Simulation summary

1. SrKCO₃F (space group P-6m2, No. 187): DFT-r2SCAN lowest optical phonon at the zone centre (negative if imaginary) 65.42 cm⁻¹, mean electronic relative permittivity 2.249, long-wavelength refractive index (mean over directions) 1.500, birefringence (extraordinary less ordinary index) -0.108 [experimental value: size of the birefringence = 0.1049 (at 1064 nm, refractive indices measured at five wavelengths)]
2. cubic perovskite rubidium magnesium trifluoride: DFT-r2SCAN volume 13.4 Å³ per atom
3. ordered NiGe₀.₂₅Si₀.₇₅ (space group Pm, No. 6): optB88-vdW density of states within about 0.2 eV of the Fermi level 0.266 states/eV per atom
4. SnVSe₄ (space group P-3m1, No. 164), on the lattice of TaSnSe4: PBE+D3(BJ) net moment 0.18 μB per atom
5. WSnO₅ (space group Pm, No. 6): HSE06@PBE calculated band gap 2.11 eV
6. Mg₃B₂S₆ (space group Pnnm, No. 58): MACE-MPA-0 (machine-learned potential) shear modulus (Hill average) 26.85 GPa, Young's modulus (Hill average) 70.01 GPa, Poisson's ratio (Hill average) 0.304, longitudinal speed of sound in a polycrystal 6.355 km/s, transverse speed of sound in a polycrystal 3.375 km/s, elastic Debye temperature 425.6 K
7. PdRuCr₆N₂ (space group P4/mmm, No. 123): SevenNet-l3i5 (machine-learned potential) lowest optical phonon at the zone centre (negative if imaginary) -71.66 cm⁻¹
8. lutetium tetraboride (space group P4/mbm, No. 127): LAK density of states within about 0.4 eV of the Fermi level 0.098 states/eV per atom
9. Gd2O3 (space group P-4m2): DFT-r2SCAN shear modulus (Hill average) 46.76 GPa, Young's modulus (Hill average) 123.1 GPa, elastic constant C11 190.7 GPa, elastic constant C12 95.29 GPa, elastic constant C13 57.39 GPa, elastic constant C33 202.0 GPa [experimental value: Gd2O3 (monoclinic, C2/m): shear modulus = 58 GPa (polycrystal, 293 K, zero porosity, read from graph); Gd2O3 (phase not stated): Young's modulus = 124 GPa (ceramic, containing about 2% Tb, sintered at 1500 C)]
10. SnWS₄ (space group Imma, No. 74), -0.5% uniaxial strain along [010]: rev-vdW-DF2 density of states within about 0.4 eV of the Fermi level 0.394 states/eV per atom
11. strontium titanium oxide (space group Imma, No. 74), on the lattice of SrSnO3: DFT-PBEsol mean distance to the nearest neighbour 2.187 Å, mean distance from the Ti site to its 6 nearest neighbours 2.026 Å
12. TiSnS4 (space group P3m1), +2% biaxial strain in the (0001) plane: MACE-MPA-0+D3(BJ) (machine-learned potential) energy relative to the unstrained cell 8.251 meV/atom, mean in-plane stress, positive in tension 3.089 GPa